DFT results

1. orthorhombic ZrV3C4 (space group Pmmm): PBEsol average volume per atom 9.8 Å^3/atom
2. cubic HfRhP (space group F-43m): SevenNet-l3i5+D3(BJ) (machine-learned potential) C11 135.7 GPa, C12 146.2 GPa, C44 31.60 GPa
3. Sr2CuO3 (space group Immm), +1% biaxial strain in the (010) plane: PET-OMAD-S (machine-learned potential) (remark: without LO-TO splitting) ω_max(Γ) 543 cm^-1
4. In3BP4 (space group Pmm2): MGGAC (remark: doubtful) effective mass of electrons 0.32 m0
5. Zr6GaSb (space group Pm-3): PET-OMat-S (machine-learned potential) (remark: without LO-TO splitting) ω_max(Γ) 228 cm^-1
6. tetragonal WPtAu (space group P4/nmm): PBEsol formation energy from the elements -0.13 eV atom⁻¹
7. tetragonal YZrIr2Al (space group I-4m2), uniaxially strained by +2.4% along [001]: vdW-DF-cx (remark: doubtful) energy difference ΔE with respect to the unstrained lattice 4.953 meV per atom
8. rhombohedral Mg3HgO4 (space group R-3m): r2SCAN average volume per atom 10.5 Å^3/atom
9. rhombohedral barium bismuthate, sheared by +3.38% between the [1-100] and [0001] axes: HSE06 (remark: doubtful: the cells may differ in a second way, such as a distortion that only some of them made, so their differences needn't come from the stated change) theoretical band-gap energy 0.95 eV
10. Au2HgGeTeSSe2 (space group P1), on the lattice of Ag2HgGeTeSSe2: HISS (remark: doubtful: this method may have relaxed the cell to another structure than the given one) theoretical Eg^dir 1.838 eV
11. molybdenum(VI) oxide-II (space group P21/m), ε_biax = +4.5% in the (001) plane: r²SCAN+rVV10 average volume per atom 12.7 Å^3/atom [experiment: unstrained MoO3 (Pnma): volume 12.69 Å³/atom (diffraction)]
12. rhombohedral Ca3Al2Te6 (space group R3): PBEsol (remark: without LO-TO splitting) ω_max(Γ) 325 cm^-1
13. tetragonal CoNi2AgAl4 (space group P4/mmm): rev-vdW-DF2 formation energy from the elements -0.45 eV atom⁻¹
14. NbAs2 (space group C2/m), +3% biaxial strain in the (100) plane, other dimensions held: HISS+SOC energy difference ΔE with respect to the unstrained lattice 32.48 meV per atom, mean in-plane normal stress in the tension-positive convention 9.093 GPa
15. diamond (carbon), uniaxially strained by +2.4% along [111]: LDA average volume per atom 5.6 Å^3/atom [experiment: unstrained C (Fd-3m): volume 5.67 Å³/atom (diffraction)]
16. Nb2TaVC2 (space group Cm): PBEsol mean density of states in a window of roughly ±0.2 eV centred on EF 0.376 states/eV per atom, isotropic shear modulus μ (Hill approximation) 109.1 GPa, Young's modulus (Voigt–Reuss–Hill average) 283.8 GPa, isotropically averaged Drude plasma energy 2.984 eV, (ρλ)_avg over directions 24.09 10⁻¹⁶ Ω m², VRH Poisson's ratio 0.301
17. cubic Na6OSI2 (space group Fm-3m): MACE-MPA-0 (machine-learned potential) average volume per atom 24.9 Å^3/atom
18. monoclinic Mg4ZnCdSe6 (space group C2/m): MACE-MPA-0 (machine-learned potential) (remark: without LO-TO splitting) ω_max(Γ) 313 cm^-1
19. tetragonal TiAg2In (space group P4mm): PET-OMAD-S (machine-learned potential) formation energy from the elements -0.05 eV atom⁻¹
20. rhombohedral In3GaAl3As7 (space group R3m): PET-MAD-S 1.6 (machine-learned potential) formation energy from the elements -0.46 eV atom⁻¹
21. Pb3SnSSe3 (space group Cm): GLLB-SC (remark: doubtful) effective mass of electrons 0.21 m0
22. hexagonal Nb6As5P (space group P-62m): WC mean density of states in a window of roughly ±0.4 eV centred on EF 0.321 states/eV per atom
23. NbTaS3Te (space group P3m1), on the lattice of NbVS3Te: rVV10 (remark: without LO-TO splitting) ω_max(Γ) 369 cm^-1
24. hexagonal InBiO2 (space group P63/mmc), ε_biax = -1.2% in the (11-20) plane: PET-OMat-S (machine-learned potential) (remark: without LO-TO splitting) ω_max(Γ) 525 cm^-1